Crystal & Symmetry & Case & Method & Remark & Result & lab value \\
\hline
Sr$_2$CoGe & R3m, No. 160 & uniaxial strain ε = -2% along [0001] & r2SCAN+rVV10 & - & cell volume per atom 29.8 Å³ per atom & - \\
Hg$_3$Cd$_3$SSe$_5$ & P3m1, No. 156 & - & PET-OMat-S (machine-learned potential) & without LO-TO splitting & maximum zone-center phonon frequency (no LO-TO splitting) 232 1/cm & - \\
C$_8$H$_8$N$_2$O$_2$ & C2/c, No. 15 & P = 3 GPa & HSE06+D3(BJ) & - & calculated band-gap energy 3.37 eV & - \\
MgHgZn$_2$Te$_4$ & Amm2, No. 38 & under biaxial strain of -1% in the (010) plane & vdW-DF2 & - & calculated band-gap energy 0.59 eV & - \\
PbBiPO6 & P312 & - & r²SCAN & - & effective mass of electrons 0.37 mₑ & - \\
CoAl$_2$ & I4/mmm, No. 139 & - & PBEsol & - & bulk modulus K 153 GPa & - \\
In$_2$Ga$_3$As$_2$Bi$_3$ & Imm2, No. 44 & under biaxial strain of +0.75% in the (001) plane & PBEsol & - & electronic DOS in a window of about ±0.2 eV centered on the Fermi energy 0.114 states/eV per atom; strain energy per atom 0.585 meV atom⁻¹; mean in-plane stress σ$_∥$ (positive = tensile) 0.461 GPa & - \\
Ag$_2$InBi$_3$ & Amm2, No. 38 & under biaxial strain of +1% in the (001) plane & PBEsol & - & cell volume per atom 25.7 Å³ per atom & - \\
Ag$_3$AuHg$_2$O$_8$ & P$\bar{1}$, No. 2 & +2% [100] uniaxial strain, lateral dimensions fixed & HSE06 & - & avg. NN distance r$_{NN}$ 2.052 angstrom; shortest Hg–neighbor distance in the first coordination shell 2.451 angstrom; maximum first-shell bond length around mercury 2.633 angstrom & - \\
InSb$_3$S$_2$Se$_2$Te$_2$ & Cm, No. 8 & - & rev-vdW-DF2 & - & calculated band-gap energy 0.00 eV & - \\
AgPd$_4$Sn & F$\bar{4}$3m, No. 216 & constrained to the AgCu$_4$Sn lattice & PBEsol & - & bulk modulus K 353 GPa & - \\
CdBe$_2$HgSe$_4$ & I$\bar{4}$2m, No. 121 & - & PBEsol & - & effective mass of electrons 0.11 mₑ & - \\
Zr$_2$Ti$_2$MoC$_4$ & Cm, No. 8 & under biaxial strain of -4.5% in the (001) plane & r²SCAN & - & cell volume per atom 11.7 Å³ per atom & - \\
K$_2$Zr$_2$O$_5$ & C2/m, No. 12 & - & MACE-MPA-0 (machine-learned potential) & - & cell volume per atom 19.3 Å³ per atom & K2Zr2O5 (Pnna): volume 15.36 Å³/atom (diffraction) \\
Zr$_3$MoC$_4$ & R$\bar{3}$m, No. 166 & - & r²SCAN & - & bulk modulus K 258 GPa & - \\
SrO$_2$ & I4/mmm, No. 139 & uniaxial strain ε = +1% along [100] & r²SCAN & - & cell volume per atom 14.0 Å³ per atom & unstrained SrO2 (I4/mmm): volume 13.76 Å³/atom (diffraction) \\
TaNbCo6 & Pmm2 & - & HSE06 & - & net magnetization 1.01 μ_B/atom & - \\
AgInGa$_5$ & P4/mmm, No. 123 & under biaxial strain of +2.4% in the (110) plane & r2SCAN+SOC & - & cell volume per atom 19.9 Å³ per atom & - \\
Re$_5$Si & Cmmm, No. 65 & - & optB88-vdW & - & electronic DOS in a window of about ±0.2 eV centered on the Fermi energy 1.041 states/eV per atom & - \\
Sc2TaNbO8 & Pnc2 & at 12 GPa & HSE06 & - & calculated band-gap energy 4.58 eV & - \\
Ag$_2$CdSiSe$_3$Te & Cm, No. 8 & P = 1.5 GPa & r2SCAN-L & - & calculated band-gap energy 0.61 eV & - \\
Sn$_2$Cd$_3$STe$_4$ & C2/m, No. 12 & constrained to the Sn$_2$Ge$_3$STe$_4$ lattice & r²SCAN & - & calculated band-gap energy 0.00 eV & - \\
Ga$_2$S$_3$ & I4$_1$md, No. 109 & uniaxial strain ε = -1% along [001] & PET-OMat-S+D3(BJ) (machine-learned potential) & - & cell volume per atom 23.8 Å³ per atom & unstrained Ga2S3 (Cc): volume 21.34 Å³/atom (294 K, diffraction) \\
Co$_3$Pt$_5$ & P4/mmm, No. 123 & - & r²SCAN & - & ΔH$_f$ -0.16 eV per atom & - \\